First-principles data

MgZn$_{4}$O$_{5}$ (space group I4/mmm, no. 139), -0.75% biaxial strain in the (100) plane by HSE06 => theoretical direct gap E$_{g}$,dir 4.174 eV [measured: Zn0.8Mg0.2O (alloy, Fm-3m): smallest direct gap 4.73 eV (film, abstract says band gap)]
Ga$_{4}$PAs$_{3}$ (space group P$\bar{4}$m2, no. 115) by r²SCAN => calculated density 5.024 g/cm^3, mean NN distance 2.423 Å, lattice constant a 3.971 Å, unit-cell edge length c 11.21 Å, mean Ga-site bond distance (CN = 4) 2.430 Å
YSc$_{2}$InN$_{4}$ (space group P4mm, no. 99), +2.25% biaxial strain in the (001) plane by r²SCAN => lattice constant a 3.368 Å, unit-cell edge length c 9.184 Å, calculated density 5.573 g/cm^3, mean NN distance 2.230 Å, minimum distance from In to its nearest neighbors 2.278 Å, maximum distance from In to its first-shell neighbors 2.467 Å
LaAuSi (space group P63mc) by GGA-PBEsol => ab-plane ρ × λ 29.50 10⁻¹⁶ Ω m², ρλ product along [001] 79.07 10⁻¹⁶ Ω m², Poisson's ratio from the Hill-averaged bulk and shear moduli 0.299, isotropic aggregate V$_{P}$ 4.148 km s⁻¹, transverse elastic wave velocity in the polycrystal 2.219 km s⁻¹, Debye temperature (elastic) 261.1 K
Ca$_{2}$MgSe$_{3}$ (space group P$\bar{3}$m1, no. 164) by vdW-DF3-opt2 => theoretical bandgap 2.15 eV
Ba$_{3}$Sn$_{2}$O$_{7}$ (space group Cmmm, no. 65), -1% biaxial strain in the (001) plane by GGA-PBEsol => average volume per atom 15.3 Å^3/atom
Sb$_{4}$S$_{2}$Te$_{3}$Se (space group Pm, no. 6) by PET-MAD-S 1.6+D3(BJ) (machine-learned potential) => average volume per atom 29.2 Å^3/atom
AgNbMoAl (space group P4mm, no. 99) by MACE-MPA-0 (machine-learned potential) => bulk modulus B 107 GPa
Mg$_{2}$CdO$_{3}$ (space group Immm, no. 71) by PBEsol on HSE06 bands + SOC => orientation-averaged electron mobility at 300 K 150.1 cm²/(V s)
ZnTl2Se4 (space group I-4) by LDA (remark: doubtful: the gap is so narrow that the bands may be crossed or inverted) => theoretical direct gap E$_{g}$,dir 0.057 eV
Sc$_{4}$BiSb$_{3}$ (space group Cmmm, no. 65) by HSE06 => Debye temperature (elastic) 286.4 K
monoclinic As$_{2}$Te$_{3}$, -4.5% uniaxial strain along [001] by r2SCAN+D3(BJ) => lattice constant a 14.72 Å, unit cell dimension b 4.072 Å, unit-cell edge length c 9.521 Å, calculated density 6.225 g/cm^3, mean NN distance 2.714 Å, minimum distance from Te to its nearest neighbors 2.640 Å [measured: As2Te3 (C2/m): a = 14.342, b = 4.016, c = 9.89 Å (300 K, powder X-ray diffraction, on the paper's own axes); unstrained As2Te3 (C2/m): density 6 g/cm³ (300 K)]
WMo2Cr (space group F-43m), -0.75% biaxial strain in the (001) plane by LDA => E(ε) − E(0) 2.840 meV/atom, mean in-plane stress (negative in compression) -4.508 GPa
Ca$_{2}$Au$_{2}$AsP (space group P3m1, no. 156), +1.8% shear strain between [0001] and [11-20] by PET-MAD-S 1.6 (machine-learned potential) (remark: doubtful) => E(ε) − E(0) 0.546 meV/atom, τ 0.458 GPa
Sr$_{2}$CdB$_{2}$O$_{6}$ (space group C2/m, no. 12) by HSE06 => ΔE$_{f}$ -2.56 eV per atom
Ir2AgAuSn8 (space group I4/mmm) by optB88-vdW => theoretical bandgap 0.00 eV
Cu$_{2}$Ga$_{2}$SSe$_{3}$ (space group C2, no. 5) by r²SCAN (remark: doubtful) => one-third of the trace of the high-frequency dielectric tensor 8.912, orientationally averaged refractive index in the long-wavelength limit 2.985
Sb$_{2}$O$_{3}$ (space group P$\bar{4}$2$_{1}$c, no. 114) by DD-RSH-CAM+SOC => theoretical direct gap E$_{g}$,dir 4.270 eV [measured: Sb2O3 (orthorhombic, Pccn): optical gap 3.3 eV]
MgV2O6 (space group C2/m) by r²SCAN => theoretical bandgap 2.91 eV
Cu$_{2}$TeBr$_{6}$ (space group R$\bar{3}$, no. 148), +1.2% uniaxial strain along [1-100] by rVV10 (remark: without LO-TO splitting) => top zone-centre optical mode 194 cm⁻¹
InTe (space group Fm-3m), -3% uniaxial strain along [111], other dimensions held by HISS (remark: without LO-TO splitting) => top zone-centre optical mode 87 cm⁻¹
Cs$_{2}$HgIBr$_{3}$ (space group Immm, no. 71) by mBEEF => theoretical direct gap E$_{g}$,dir 1.704 eV
Fe3Ge (space group Pm-3m), -0.8% biaxial strain in the (001) plane by SevenNet-l3i5 (machine-learned potential) (remark: without LO-TO splitting) => top zone-centre optical mode 199 cm⁻¹
Mg$_{3}$BN$_{3}$ (space group P6$_{3}$/mmc, no. 194), +1.5% biaxial strain in the (0001) plane, other dimensions held by GGA-PBEsol (remark: without LO-TO splitting) => top zone-centre optical mode 1792 cm⁻¹
Al$_{5}$N$_{2}$As$_{3}$ (space group R3m, no. 160) by optB88-vdW => mean density of states in a window of roughly ±0.2 eV centred on E$_{F}$ 0.088 states/eV per atom
LiMn$_{2}$IO$_{6}$ (space group R3, no. 146) by LDA (remark: doubtful: it includes the strain energy of another functional's geometry) => ΔE$_{f}$ -1.50 eV per atom
CsAcF$_{4}$ (space group P4/mmm, no. 123), +3% uniaxial strain along [001], other dimensions held by GGA-PBEsol => theoretical direct gap E$_{g}$,dir 6.244 eV
CrTiCoSi (space group F-43m) by SevenNet-0 (machine-learned potential) => lowest zone-centre optic mode frequency (negative when imaginary) 128.7 cm⁻¹
MoGeO2 (space group C2/m), -2% biaxial strain in the (010) plane by LDA => theoretical bandgap 0.00 eV
CdHgZnSe$_{3}$ (space group Cc, no. 9) by vdW-DF-C09 (remark: doubtful: the gap is so narrow that the bands may be inverted) => hole conductivity effective mass (directional harmonic mean) 0.071 m_0
Zr$_{2}$N$_{2}$O (space group I4/mmm, no. 139) by vdW-DF3-opt1 => bulk modulus B 155 GPa
Ta$_{4}$WNb (space group P4/mmm, no. 123) by r²SCAN => average volume per atom 17.6 Å^3/atom